Calculated properties

In₂Sc₄AlYN₈ [C2/m, no. 12] | PET-MAD-S 1.6 (machine-learned potential) | formation energy -1.44 eV per atom
Bi₂Pd₂Rb₃CsAs₂ [Amm2, no. 38] | LDA | formation energy -0.49 eV per atom
ottemannite tin sesquisulfide | PBEsol | formation energy -0.47 eV per atom; vs measured: formation enthalpy -263.6 kJ/mol (orthorhombic, 298 K)
NaAlF4 [Cmcm] | PBEsol | formation energy -3.35 eV per atom
In₈Te₂Se₃S₃ [P3m1, no. 156] | LDA | formation energy -0.48 eV per atom
GaIn₃Sb₂N₂ [Pm, no. 6] | r2SCAN (remark: doubtful: it includes the strain energy of another functional's geometry) | formation energy 0.01 eV per atom
PtNiCu2 [Pmm2] | MACE-MPA-0 (machine-learned potential) | formation energy -0.06 eV per atom
SiGe₂N₄ [P2₁/m, no. 11] | PBEsol (remark: doubtful) | formation energy -0.48 eV per atom
Ta2NbCN2 [Amm2] | r2SCAN | formation energy -1.06 eV per atom
ordered LaCl₁.₅Br₁.₅ [Pm, no. 6] | PBEsol | formation energy -2.35 eV per atom
NbSn2S4Se2 [Cm], sheet, 1 layer | r2SCAN (remark: doubtful: it includes the strain energy of another functional's geometry) | formation energy -0.62 eV per atom
YKS₂ [R-3m, no. 166] | r2SCAN+D3(BJ) | formation energy -2.29 eV per atom
tantala (Ta₂O₅) [Pmmn, no. 59] | RPBE (remark: doubtful: it includes the strain energy of another functional's geometry) | formation energy -2.68 eV per atom; vs measured: Ta2O5 (phase not stated): formation enthalpy -489 kcal/mol (298 K)
MoWSO₃ [Amm2, no. 38] | PBEsol | formation energy -1.49 eV per atom
Al₄GaInN₆ [Cm, no. 8] | revPBE (remark: doubtful: it includes the strain energy of another functional's geometry) | formation energy -0.82 eV per atom
willemite-II silicon nitride | PBEsol | formation energy -1.14 eV per atom; vs measured: Si3N4 (phase not stated): formation enthalpy -787.8 kJ/mol (298.15 K)
Mg₄AsBr₄Cl [P-6, no. 174] | PBEsol | formation energy -1.30 eV per atom
ordered Mg₀.₇₅Zn₀.₂₅Se [P-43m, no. 215] | rev-vdW-DF2 | formation energy -1.07 eV per atom
ordered Ta₀.₅Nb₀.₅C [P4/mmm, no. 123] | WC (remark: doubtful: it includes the strain energy of another functional's geometry) | formation energy -0.67 eV per atom
CuNi₂Co₃ [P-3m1, no. 164] | WC | formation energy 0.01 eV per atom
delta-gallium(II) selenide [P6₃mc, no. 186] | PBEsol+D3(BJ) (remark: doubtful: it includes the strain energy of another functional's geometry) | formation energy -0.51 eV per atom; vs measured: GaSe (phase not stated): formation enthalpy -146.4 kJ/mol, or -0.7587 eV/atom (298 K)
TiSiGe [F222, no. 22] | vdW-DF-cx (remark: doubtful: it includes the strain energy of another functional's geometry) | formation energy -0.52 eV per atom
Al₃Ba₃SiGe₂ [R32, no. 155] | PBE | formation energy -0.44 eV per atom
MnP-type PtGe [Pnma] | LAK (remark: doubtful: it includes the strain energy of another functional's geometry) | formation energy -0.41 eV per atom; vs measured: formation enthalpy -91 kJ/mol, or -0.47 eV per atom (by direct synthesis calorimetry)